Calculated properties

Task: estimate the r2SCAN result for anhydrite (CaSO4) (Cmcm).
Answer: cell volume per atom 12.7 Å3/atom
In the lab, it shows a volume of 12.71 Å³/atom (diffraction).